Computed values

| crystal | space group | case | functional | mean atomic volume [Å³/atom] | experimental value |
|---|---|---|---|---|---|
| Na2Te | Fm-3m, No. 225 | at 2 GPa | r2SCAN+D3(BJ) | 28.5 | Na2Te (Fm-3m) at ambient pressure: volume = 32.42 Å³/atom (diffraction) |
| B2AsSb | P-4m2, No. 115 | - | DFT (PBE) | 16.1 | - |
| Al2CuTi | P-6m2, No. 187 | - | DFT (PBEsol) | 14.7 | - |
| VTa2N3 | P-6, No. 174 | - | DFT (PBEsol) | 10.5 | - |
| Al5TaNbTi | P4/mmm, No. 123 | - | DFT (PBE) | 16.4 | - |
| RhAgSc2 | P4/mmm, No. 123 | - | PET-OMAD-S (machine-learned potential) | 17.5 | - |
| SnSiO4 | I-4 | - | DFT (PBEsol) | 17.7 | - |
| CoBe5 | F-43m, No. 216 | - | DFT (PBEsol) | 7.9 | - |
| W2Ta | I4/mmm, No. 139 | - | r2SCAN meta-GGA | 16.5 | - |
| AlB2-type YB2 | P6/mmm, No. 191 | - | DFT (PBEsol) | 11.8 | volume = 12.12 Å³/atom (diffraction) |
| hexagonal ReB2 | - | -1% uniaxial strain along [0001] | PET-OMAD-S (machine-learned potential) | 8.9 | unstrained ReB2 (P63/mmc): volume = 9.08 Å³/atom (diffraction) |
| Ir3Nb | Pm-3m, No. 221 | - | r2SCAN meta-GGA | 14.8 | volume = 14.72 Å³/atom (diffraction) |